Simulation summary

According to GGA-PBEsol, Ni2 Ru1 Si4 W1 (Pm, no. 6) (P = 6 GPa) has a calculated band gap of 0.00 eV. At the revPBE+D3(BJ) level, Sb₂S₃ (antimony sulfide) (C2/m, no. 12) (remark: doubtful: the k-points may have missed a band edge, or a crossing of bands) shows an electron effective mass of 0.18 electron masses. At the r²SCAN level, C2 Hf3 N6 Nb5 (Amm2, no. 38) (+1% equibiaxial strain in (001)) (remark: doubtful) shows an energy relative to the unstrained cell of 3.754 meV/atom. At the PET-OMat-S (machine-learned potential) level, ordered Mg₀.₅Zn₀.₅Si₀.₅Ge₀.₅O₃ (R3, no. 146) (uniaxial strain ∥ [0001]: +1%) shows a volume of 9.8 Å³ per atom. According to GGA-PBEsol, Cu2 In1 La1 (Fm-3m, no. 225) (uniaxial strain ∥ [111]: -1.5%) has a density of states within about 0.2 eV of the Fermi level of 0.392 states/eV per atom, a mean Fermi velocity of 5.274 10⁵ m/s, an energy relative to the unstrained cell of 1.040 meV/atom and a uniaxial stress, positive in tension of -1.124 GPa. At the GGA-PBEsol level, InNbO4 (Cmmm) (+3.6% biaxial strain in the (010) plane) shows a calculated smallest direct gap of 1.785 eV. According to GGA-PBEsol, NaSb (P4/mmm) has a volume of 25.6 Å³ per atom. In the lab, NaSb (P21/c) shows a volume of 29.80 Å³/atom (diffraction). According to GW (G₀W₀@PBEsol), C2 Pb1 Si1 (P3m1, no. 156) has a calculated smallest direct gap of 0.914 eV.